With PET-OMat-S (machine-learned potential), we obtain for CuAl4 (space group Ccce, orthorhombic) a volume of 17 Å³ per atom. Calculations on Mg2STe (space group P3m1) (+1.2% biaxial strain in the (11-20) plane) with PBEsol0 yield a calculated E_g of 2.8 eV. Calculations on KNbSe3 (space group R3m) with DFT-LDA yield an enthalpy of formation of -0.8 eV per atom. Calculations on D022 TaAl3 (space group I4/mmm) (+1% uniaxial strain along [001]) with PET-OMat-S (machine-learned potential) yield a lowest q = 0 optical phonon frequency ν_opt (minus sign if imaginary) of 161.1 cm⁻¹. With SCAN, we obtain for Hf2NbTi3C6 (space group C2/m) (-1.2% biaxial strain in the (001) plane) a DOS within ~0.4 eV of E_F of 0.187 states/eV per atom. Calculations on SnPbO2 (space group P4mm) (-4.5% biaxial strain in the (001) plane) with DFT-LDA yield a total energy per atom referenced to zero strain of 39.25 meV/atom and a ⟨σ_∥⟩ (tension positive) of -8.160 GPa. Calculations on gamma-Si3N4 with r²SCAN (remark: doubtful: it includes the strain energy of another functional's geometry) yield a ΔE (vs. P31c phase) of 162.8 meV/atom. Calculations on AgBiO2 (space group C2/m, monoclinic) with SevenNet-l3i5+D3(BJ) (machine-learned potential) yield a volume of 18 Å³ per atom. Calculations on Sr2RuTaO6 (space group P4/mmm, tetragonal) ((001) plane strained biaxially by +1.6%, remaining dimensions unchanged) with r²SCAN yield a net magnetization of 0.1 μB/atom. Calculations on SnGe2SiO8 (space group C2, monoclinic) with GGA-PBE yield an electron effective mass m* of 0.57 mₑ. With PET-MAD-S 1.6 (machine-learned potential), we obtain for B1 GeC (remark: doubtful: it includes the strain energy of another functional's geometry) a ΔE (vs. P63/mmc phase) of 477.8 meV/atom. Calculations on HfTiSe4 (space group I4_1/amd, tetragonal) with r²SCAN yield an enthalpy of formation of -1.1 eV per atom. Calculations on MgCdO2 (space group P3m1, trigonal) with r2SCAN+D4 yield an enthalpy of formation of -2.0 eV per atom. Calculations on BaSrHf2O6 (space group P4/mmm, tetragonal) with GGA-PBE (remark: doubtful) yield a hole effective mass (harmonic mean over directions) of 1.297 mₑ. Calculations on Sn2GeSi3N8 (space group Pm, monoclinic) (under biaxial strain of -3% in the (010) plane) with PBE0@PBE yield a calculated E_g of 4.1 eV. Calculations on a 2D form of WMoSe4 (biaxial in-plane strain ε = -1%) with GGA-PBE (remark: doubtful) yield an electron effective mass m* of 0.68 mₑ. Calculations on Cr4Tl13Sb4 (space group I-4m2, tetragonal) with GGA-PBE yield a volume of 29 Å³ per atom. With GGA-PBE, we obtain for GeSc2Se2Te2 (space group I-4m2, tetragonal) (+2.25% axial strain along [100] at fixed cross-section) a calculated minimum direct band gap of 0.396 eV. With GGA-PBEsol, we obtain for MnFePtCo5 (space group Pmmm, orthorhombic) (uniaxial strain ε = -2.4% along [001]) (remark: doubtful) a net magnetization of 1.4 μB/atom. Calculations on Co4FePt3 (space group I4/mmm, tetragonal) (under biaxial strain of +3% in the (001) plane) with GGA-PBEsol yield a volume of 13 Å³ per atom. Calculations on a sheet of HfSe2 with PBE+SOC yield an electron affinity (EA) of 4.9 eV. Calculations on cubic SrTiO3 (space group Pm-3m) with r²SCAN yield an electron effective mass m* of 0.60 mₑ. When SrTiO3 (Pm-3m) is measured, the electron mass is 1.5 mₑ (a cyclotron mass, at a low temperature, by quantum oscillations, on electron-doped single crystals). Calculations on In2GaAlO6 (space group R3, rhombohedral) (strained +4.5% in shear between [11-20] and [1-100]) with GGA-PBEsol yield a total energy per atom referenced to zero strain of 6.231 meV/atom and a τ of 4.075 GPa. With GGA-PBEsol, we obtain for Sc4InN5 (space group C2/m, monoclinic) (uniaxial strain ε = +1% along [100]) a volume of 11 Å³ per atom.